Al₂PN in R3m, rhombohedral was studied in PET-OMAD-S (machine-learned potential), where its atomic volume equals 14.9 A^3/atom.
Within PBEsol, CsCl-type LaIn in Pm-3m is found to have an atomic volume of 29.5 A^3/atom.
NbMo₅Pt₂ in P4̄m2, tetragonal was studied in PBEsol, where its atomic volume equals 15.5 A^3/atom.
Within PBE, GaAs (-2% biaxial strain in the (001) plane) is found to have an atomic volume of 23.3 A^3/atom. Experimentally, unstrained GaAs (F-43m) has a volume of 22.59 Å³/atom (diffraction).
CsCl-type MgPd in Pm-3m (+2% biaxial strain in the (001) plane) was studied in r2SCAN, where its atomic volume equals 15.8 A^3/atom. In the lab, unstrained MgPd (Pm-3m) shows a volume of 15.19 Å³/atom (diffraction).
Within PBE, B2 PdCu in Pm3̄m, cubic (+3% biaxial strain in the (110) plane) is found to have an atomic volume of 14.1 A^3/atom. Measurements on unstrained PdCu (Pm-3m) find a volume of 13.34 Å³/atom (diffraction).
3C-SiC in F-43m (-2% uniaxial strain along [001]) was studied in PET-OMAD-S (machine-learned potential), where its atomic volume equals 10.3 A^3/atom. Experimentally, unstrained SiC (F-43m) has a volume of 10.35 Å³/atom (diffraction).
zinc-blende AlP (at 6 GPa) was studied in PBEsol+D3, where its atomic volume equals 19.1 A^3/atom.
Within PET-MAD-S 1.6 (machine-learned potential), LiF (at 3 GPa) is found to have an atomic volume of 7.7 A^3/atom. When LiF (Fm-3m) at ambient pressure is measured, the volume is 8.17 Å³/atom (diffraction).
AlGaN₂ in P4̄m2, tetragonal was studied in PBEsol, where its atomic volume equals 10.9 A^3/atom.
InP (-1.5% uniaxial strain along [111]) was studied in Vashishta (force field), where its atomic volume equals 25.1 A^3/atom. Measurements on unstrained InP (F-43m) find a volume of 25.27 Å³/atom (diffraction).
CrB-type NbB was studied in PBEsol, where its atomic volume equals 11.2 A^3/atom. When NbB (Cmcm) is measured, the volume is 11.39 Å³/atom (diffraction).
Within PET-OMat-S (machine-learned potential), AlSb in F-43m (+1% biaxial strain in the (001) plane) is found to have an atomic volume of 30.5 A^3/atom. Experiment gives unstrained AlSb (F-43m) a volume of 28.86 Å³/atom (diffraction).
Within PBEsol, tetragonal CaC₂ (at 10 GPa) is found to have an atomic volume of 13.5 A^3/atom. In experiments on CaC2 (P-1) at ambient pressure, the volume is 16.32 Å³/atom (diffraction).
Within PET-OMat-S (machine-learned potential), SnSi₃ in P4̄m2, tetragonal (-0.75% biaxial strain in the (001) plane) is found to have an atomic volume of 23.6 A^3/atom.
Within PBE, zinc-blende ZnS in F4̄3m, cubic is found to have an atomic volume of 20.1 A^3/atom. Experimentally, ZnS (F-43m) has a volume of 19.09 Å³/atom (diffraction).